First-principles data

rev-vdW-DF2 predicts that Bi2Te3-type In2Te3 has a mean atomic volume of 31 Å³ per atom. In experiments on In2Te3 (F-43m), the volume is 35.18 Å³/atom (diffraction).
PBEsol+DMFT at 600 K with a fixed double counting, paramagnetic gives Ti4Mn3Pt (Pmmm, #47) a paramagnetic DMFT band gap of 0.0 eV, a m*/m_band (DMFT) of 1.35, a coefficient of the T-linear electronic heat capacity per formula unit in DMFT of 22.4 mJ/(mol K²), a largest equal-time local moment along one axis in DMFT of 1.93 μB and a largest long-time local moment (z component, paramagnetic DMFT) of 0.37 μB.
DFT (r2SCAN) predicts that CuPS (Pnma, #62) has a mean atomic volume of 17 Å³ per atom.
DFT (r2SCAN) gives kagome Fe3Sn2 (R-3m, #166) a shear modulus of 43 GPa and an E-modulus of 110 GPa.